First-principles data

- LiAg (space group R-3m), Cu substituting for Li, 1 in 16: DFT-PBE lattice constant a 2.918 Å, lattice constant c 13.44 Å, mean distance from the doped site to its 12 nearest neighbours 2.801 Å, change in volume per atom -0.866 %
- SrAl4 (space group I4/mmm), Na substituting for Sr, 1 in 5: DFT-PBEsol lattice constant a 4.376 Å, lattice constant c 11.32 Å, mean distance from the doped site to its 16 nearest neighbours 3.461 Å, change in volume per atom -0.757 %
- anatase titanium(IV) oxide: DFT-PBEsol lattice constant a 3.779 Å, lattice constant c 9.562 Å, density 3.885 g/cm³, mean distance to the nearest neighbour 1.932 Å, shortest distance between two atoms 1.932 Å; vs experimental value: a = 3.787, c = 9.547 Å (powder X-ray diffraction), density = 3.89 g/cm³ (anatase)
- AuGaSeTe (space group R3m): DFT-PBEsol lattice constant a 4.308 Å, lattice constant c 20.39 Å, density 7.194 g/cm³, mean distance to the nearest neighbour 2.508 Å, shortest distance between two atoms 2.389 Å
- rock-salt caesium chloride (space group Fm3̄m), Te_Cl center, substitution level 1/16: DFT (r2SCAN) lattice constant a 7.062 Å, mean distance from the doped site to its 6 nearest neighbours 3.710 Å, change in volume per atom 2.507 %
- Ti2Si3C5 (space group R3m), N substituting for C (site 3 of 5), 6.67% N: DFT-PBEsol lattice constant a 3.146 Å, lattice constant c 39.42 Å, mean distance from the doped site to its 4 nearest neighbours 1.938 Å, change in volume per atom -0.615 %
- ZrNb₃C₂N₂ (space group P3m1): DFT-PBEsol lattice constant a 3.065 Å, lattice constant c 10.84 Å, density 7.945 g/cm³, mean distance to the nearest neighbour 2.210 Å, shortest distance between two atoms 2.176 Å
- ordered Sn₁.₅Ge₁.₅N₄ (space group Pm), C_N center (site 1 of 8), 6.25% C substitution: DFT-PBEsol lattice constant a 8.343 Å, lattice constant b 3.234 Å, lattice constant c 8.517 Å, mean distance from the doped site to its 3 nearest neighbours 2.027 Å, change in volume per atom 1.557 %
- NbMoN₂ (space group Pmm2), W_Nb center, substitution level 1/8: DFT (r2SCAN) lattice constant a 2.857 Å, lattice constant b 2.900 Å, lattice constant c 5.025 Å, mean distance from the doped site to its 6 nearest neighbours 2.173 Å, change in volume per atom -0.389 %
- ordered Mg₀.₅Zn₀.₅Al₂O₄ (space group I4̄m2), Cd_Al center, substitution level 1/8: DFT-PBEsol lattice constant a 5.803 Å, lattice constant c 8.234 Å, mean distance from the doped site to its 6 nearest neighbours 2.181 Å, change in volume per atom 4.269 %
- SrAg4AsSb (space group R3m), Te substituting for As, 1 in 4: DFT-PBEsol lattice constant a 4.623 Å, lattice constant c 24.56 Å, mean distance from the doped site to its 4 nearest neighbours 2.866 Å, change in volume per atom 1.608 %
- Mg₂Cd (space group Cmcm), Zn_Mg center (next to 6 Cd and 6 Mg), substitution level 1/24: DFT-PBE lattice constant a 3.233 Å, lattice constant b 16.05 Å, lattice constant c 5.012 Å, mean distance from the doped site to its 12 nearest neighbours 3.103 Å, change in volume per atom -0.722 %
- SnPtS₃Se (space group Pm), Ti_Sn center, substitution level 1/4: PBE+D3(BJ) lattice constant a 5.382 Å, lattice constant b 3.650 Å, lattice constant c 6.213 Å, mean distance from the doped site to its 6 nearest neighbours 2.489 Å, change in volume per atom -2.242 %
- Sn3N4 (space group P31c): DFT-PBEsol lattice constant a 9.105 Å, lattice constant c 6.592 Å
- MgSn₃O₄ (space group Amm2): PBE+D3(BJ) lattice constant a 3.895 Å, lattice constant b 7.511 Å, lattice constant c 9.396 Å, density 5.369 g/cm³, mean distance to the nearest neighbour 2.107 Å, mean spacing of the layers 4.698 Å
- ordered MoSe₀.₅Te₁.₅ (space group Pmm2), Sb_Te center (site 1 of 3), substitution level 1/12: rev-vdW-DF2 lattice constant a 3.471 Å, mean distance from the doped site to its 3 nearest neighbours 2.777 Å
- Na₃Ag₂Cl₅ (space group R3̄m): DFT-PBE lattice constant a 4.031 Å, lattice constant c 48.24 Å, density 3.389 g/cm³, mean distance to the nearest neighbour 2.822 Å, shortest distance between two atoms 2.810 Å
- In₃GaN₃As (space group Cm), S_N center (site 1 of 3), (112̄0) biaxial strain ε∥ = +1% (ordered-cell indexing), 16.7% S: DFT-PBEsol lattice constant a 6.245 Å, lattice constant b 3.612 Å, lattice constant c 12.43 Å, mean distance from the doped site to its 4 nearest neighbours 2.532 Å, change in volume per atom 2.440 %
- ordered Ga₀.₅Al₀.₅B₂N₃ (space group P3m1), Si_B center (site 3 of 4), 25% Si substitution: DFT-PBE lattice constant a 2.819 Å, lattice constant c 14.35 Å, mean distance from the doped site to its 4 nearest neighbours 1.824 Å, change in volume per atom 7.657 %
- 2H delafossite silver aluminium oxide: DFT-PBEsol lattice constant a 2.882 Å, lattice constant c 12.18 Å, density 6.325 g/cm³, mean distance to the nearest neighbour 1.962 Å, mean distance from Al to its 6 nearest neighbours 1.920 Å; vs experimental value: a = 2.896, c = 12.219 Å (structure determination)
- WTi₃Te₈ (space group P6̄m2), As_Te center (site 3 of 4), substitution level 1/32: rVV10 lattice constant a 3.756 Å, lattice constant c 27.74 Å, mean distance from the doped site to its 3 nearest neighbours 2.585 Å, change in volume per atom 1.017 %
- ZrMoTe₄ (space group P6̄m2), Br_Te center (next to 3 Mo), 6.25% Br substitution: rev-vdW-DF2 lattice constant a 3.705 Å, lattice constant c 13.94 Å, mean distance from the doped site to its 3 nearest neighbours 2.655 Å, change in volume per atom -0.609 %
- SnPtS2Se2 (space group Pm), In substituting for Sn, 1 in 4: PBE+D3(BJ) lattice constant a 5.172 Å, lattice constant b 3.749 Å, lattice constant c 6.451 Å, mean distance from the doped site to its 6 nearest neighbours 2.677 Å, change in volume per atom -2.326 %
- ordered PtGe₀.₅Si₀.₅ (space group Pmc2₁): DFT (LDA) lattice constant a 3.647 Å, lattice constant b 5.969 Å, lattice constant c 5.615 Å
- ordered CuIn₀.₂₅Ga₀.₇₅O₂ (space group C2/m): DFT (LDA) lattice constant a 23.21 Å, lattice constant b 3.012 Å, lattice constant c 5.253 Å
- β-TaNO, S_N center, substitution level 1/8: DFT-PBEsol lattice constant a 5.035 Å, lattice constant b 5.092 Å, lattice constant c 5.297 Å, mean distance from the doped site to its 4 nearest neighbours 2.341 Å, change in volume per atom 4.679 %
- ZnPS₃ (space group C2/m), Se_S center (site 1 of 2), substitution level 1/18: rev-vdW-DF2 lattice constant a 5.981 Å, lattice constant b 10.37 Å, lattice constant c 6.737 Å, mean distance from the doped site to its nearest neighbour 2.210 Å, change in volume per atom 1.006 %
- NaAg₂ (space group Fd3̄m): DFT-PBE lattice constant a 8.019 Å; vs experimental value: a = 7.91 Å (MgCu2 type)
- ordered Sn₀.₅Si₀.₅O₂ (space group C222₁), Cl_O center (site 2 of 2), 6.25% Cl substitution: DFT-PBEsol lattice constant a 7.494 Å, lattice constant b 7.390 Å, lattice constant c 7.878 Å, mean distance from the doped site to its nearest neighbour 2.095 Å, change in volume per atom 11.63 %
- nickel monotelluride, (101̄0) surface slab, with a thickness of about 14 Å: DFT-PBEsol lattice constant a 3.994 Å, lattice constant b 5.183 Å, mean distance to the nearest neighbour 2.580 Å, height between the outermost atoms 12.39 Å
- CsCl-type CaCd: DFT-PBE lattice constant a 3.847 Å, density 4.447 g/cm³, mean distance to the nearest neighbour 3.332 Å, mean distance from Ca to its 8 nearest neighbours 3.332 Å; vs experimental value: a = 3.83 Å (bcc)
- hcp elemental magnesium (space group P6₃/mmc): DFT-PBEsol (remark: doubtful: the k-mesh, or the interpolation on it, may be too coarse) lattice constant a 3.189 Å, lattice constant c 5.108 Å; vs experimental value: a = 3.2, c = 5.2 Å (hexagonal, 293 K)